{"formula": "ordered Zr0.75Ti0.25PtSi", "sg": "Pm", "case": "(001) biaxial strain, ε = -1%", "xc": "PBEsol", "remark": "doubtful: the average over energy may be far from the value at the Fermi level itself, and can even change the other way", "density of states within about 0.4 eV of the Fermi level [states/eV per atom]": 0.320}
{"formula": "NbTiGe2", "sg": "Pmmm", "xc": "PBEsol", "density of states within about 0.4 eV of the Fermi level [states/eV per atom]": 0.578, "highest zone-centre vibration of the computed cell [cm⁻¹]": 319.2}
{"formula": "ScMn6Ge6", "sg": "P6/mmm", "xc": "PBE", "density of states within about 0.4 eV of the Fermi level [states/eV per atom]": 0.536, "spin polarisation near the Fermi level [%]": 6.27, "largest spin moment on one atom [μB]": 2.078, "measured": "ordered moment = 1.94 μB (for Mn, 300 K, neutron powder diffraction)"}
{"formula": "simple cubic Sb", "case": "initial space group: Pm-3m", "xc": "PBE+D3(BJ)", "density of states within about 0.4 eV of the Fermi level [states/eV per atom]": 0.485, "energy relative to the R-3m structure [meV/atom]": 0.00}
{"formula": "HfTiNbN3", "sg": "Cmcm", "xc": "PBEsol", "density of states within about 0.4 eV of the Fermi level [states/eV per atom]": 0.420, "energy relative to the I4mm order [meV/atom]": 4.749}
{"formula": "MnFe2Pd9", "sg": "P4/mmm", "xc": "LDA (VWN)", "density of states within about 0.4 eV of the Fermi level [states/eV per atom]": 0.947, "spin polarisation near the Fermi level [%]": -29.32, "largest spin moment on one atom [μB]": 3.797}
{"formula": "Zn4SO7", "sg": "F-43m", "xc": "r2SCAN+rVV10", "density of states within about 0.4 eV of the Fermi level [states/eV per atom]": 0.099}
{"formula": "MnFeNi2", "sg": "P4/mmm", "xc": "RPBE", "density of states within about 0.4 eV of the Fermi level [states/eV per atom]": 0.961, "largest spin moment on one atom [μB]": 3.189}
{"formula": "W3MoGeSi7", "sg": "Amm2", "case": "+1.5% biaxial strain in the (010) plane", "xc": "r²SCAN", "density of states within about 0.4 eV of the Fermi level [states/eV per atom]": 0.126, "energy relative to the unstrained cell [meV/atom]": 9.644, "mean in-plane stress, positive in tension [GPa]": 7.400}
{"formula": "ordered Ta0.5Nb0.5S0.5Se1.5", "sg": "P3m1", "case": "(0001) biaxial strain, ε = +3%", "xc": "PBE+rVV10L", "remark": "doubtful", "density of states within about 0.4 eV of the Fermi level [states/eV per atom]": 0.698}
{"formula": "LaGdB12", "sg": "Fm-3m", "case": "under uniaxial strain of +2% in the [110] direction", "xc": "PBEsol", "density of states within about 0.4 eV of the Fermi level [states/eV per atom]": 0.370, "spin polarisation near the Fermi level [%]": -68.97, "largest spin moment on one atom [μB]": 6.618, "energy relative to the unstrained cell [meV/atom]": 2.638, "uniaxial stress, positive in tension [GPa]": 4.287}
{"formula": "Au2CuSn3", "sg": "P-3m1", "case": "under uniaxial strain of +2% in the [1-100] direction", "xc": "r²SCAN", "density of states within about 0.4 eV of the Fermi level [states/eV per atom]": 0.328}
{"formula": "Cu3O4", "sg": "I4_1/amd", "xc": "r²SCAN", "density of states within about 0.4 eV of the Fermi level [states/eV per atom]": 0.653}
{"formula": "HfNb3S8", "sg": "P2/m", "xc": "rev-vdW-DF2", "density of states within about 0.4 eV of the Fermi level [states/eV per atom]": 0.454}
{"formula": "CrWMoO9", "sg": "P2/m", "xc": "PBEsol", "density of states within about 0.4 eV of the Fermi level [states/eV per atom]": 0.225}
{"formula": "Hf5NbC6", "sg": "C2/m", "case": "(001) biaxial strain, ε = -2%", "xc": "PBE", "density of states within about 0.4 eV of the Fermi level [states/eV per atom]": 0.187, "energy relative to the unstrained cell [meV/atom]": 18.00, "mean in-plane stress, positive in tension [GPa]": -12.02}
{"formula": "Pt2Ge", "sg": "Pnma", "case": "at the lattice parameters of Co2Ge", "xc": "PBEsol", "density of states within about 0.4 eV of the Fermi level [states/eV per atom]": 0.319}
{"formula": "TiNb5W2C4", "sg": "Pm", "xc": "PBEsol", "density of states within about 0.4 eV of the Fermi level [states/eV per atom]": 0.431}
{"formula": "LaPbAlNbO6", "sg": "I-4m2", "xc": "r²SCAN", "remark": "doubtful", "density of states within about 0.4 eV of the Fermi level [states/eV per atom]": 0.390}
{"formula": "BAl3C3", "sg": "P63/mmc", "xc": "r2SCAN+rVV10", "density of states within about 0.4 eV of the Fermi level [states/eV per atom]": 0.040}
{"formula": "VTaO4", "sg": "I4_1md", "xc": "PBE", "density of states within about 0.4 eV of the Fermi level [states/eV per atom]": 0.351, "spin polarisation near the Fermi level [%]": 98.30, "largest spin moment on one atom [μB]": 1.786, "energy relative to the Cmc21 structure [meV/atom]": -186.6}
{"formula": "AuGaGeTe4", "sg": "Aem2", "xc": "PBEsol", "density of states within about 0.4 eV of the Fermi level [states/eV per atom]": 0.322}
{"formula": "Pd3Ni5Si8", "sg": "Cm", "case": "+1.5% uniaxial strain along [001]", "xc": "PBEsol", "density of states within about 0.4 eV of the Fermi level [states/eV per atom]": 0.312}
{"formula": "Ta2Zr4CN5", "sg": "P3m1", "xc": "r²SCAN", "density of states within about 0.4 eV of the Fermi level [states/eV per atom]": 0.406}
{"formula": "In2Ga3TiSb6", "sg": "Pmm2", "xc": "PBE", "density of states within about 0.4 eV of the Fermi level [states/eV per atom]": 0.292, "spin polarisation near the Fermi level [%]": 69.62, "largest spin moment on one atom [μB]": 1.059}
{"formula": "Mn2IrCu", "sg": "Pmmm", "case": "under uniaxial strain of -2.4% in the [100] direction", "xc": "PBE", "density of states within about 0.4 eV of the Fermi level [states/eV per atom]": 0.729, "largest spin moment on one atom [μB]": 2.918, "energy relative to the unstrained cell [meV/atom]": 6.580, "uniaxial stress, positive in tension [GPa]": -6.548}
{"formula": "Ag2CuSn", "sg": "P3m1", "case": "pressure: 4 GPa", "xc": "LDA", "remark": "doubtful", "density of states within about 0.4 eV of the Fermi level [states/eV per atom]": 0.310}
{"formula": "Mn5Se8", "sg": "C2/m", "xc": "RPBE", "density of states within about 0.4 eV of the Fermi level [states/eV per atom]": 0.650, "spin polarisation near the Fermi level [%]": 4.45, "largest spin moment on one atom [μB]": 2.730}
{"formula": "IrRh2Al3", "sg": "C2/m", "case": "(001) biaxial strain, ε = -3.6%", "xc": "PBEsol", "remark": "doubtful: the average over energy may be far from the value at the Fermi level itself, and can even change the other way", "density of states within about 0.4 eV of the Fermi level [states/eV per atom]": 0.271}
{"formula": "PbSi5Ge6", "sg": "P3m1", "xc": "PBE", "remark": "doubtful", "density of states within about 0.4 eV of the Fermi level [states/eV per atom]": 0.122}
{"formula": "FeGa2Te4", "sg": "P-42m", "xc": "PBE", "remark": "doubtful", "density of states within about 0.4 eV of the Fermi level [states/eV per atom]": 0.347}
{"formula": "Li4Fe3CoO8", "sg": "R-3m", "case": "+1% uniaxial strain along [0001], other dimensions held", "xc": "PBE", "density of states within about 0.4 eV of the Fermi level [states/eV per atom]": 0.534, "spin polarisation near the Fermi level [%]": 1.17, "largest spin moment on one atom [μB]": 3.732}